compound & symmetry & case & functional & remark & calculated least direct gap [eV] & lab value \\
\hline
Hg7InS6Cl5 & P-1 & on the r2SCAN+rVV10 structure & LC-ωPBE & - & 7.49 & - \\
vacancy-ordered double perovskite rubidium hexabromotellurate & - & - & revTPSS & - & 2.38 & - \\
CsTmCdTe3 & Cmcm & - & SCAN & 4f levels left out & 1.82 & band gap = 2.01 eV (orthorhombic) \\
RbCu2VS4 & Ama2 & - & r²SCAN0 & - & 3.16 & band gap = 1.45 eV (optical measurement) \\
CsCuZrS$_{3}$ & Cmcm & r2SCAN-optimized structure & B3LYP & - & 1.91 & band gap = 1.42 eV (diffuse reflectance) \\
wurtzite BeO & P63mc & on the r2SCAN structure & QSGW & - & 12.60 & band gap = 10.6 eV \\
CaTaO2N & Pmc21 & - & HSEsol & - & 2.66 & CaTaO2N (orthorhombic perovskite, Pnma): band gap = 2.4 eV (powder, diffuse reflectance) \\
beta-silver molybdate & - & r2SCAN-optimized structure & HISS & - & 4.41 & optical gap = 3.38 eV (the highest of five samples, the lowest being 3.30 eV, at an unstated temperature, by diffuse reflectance, on a powder) \\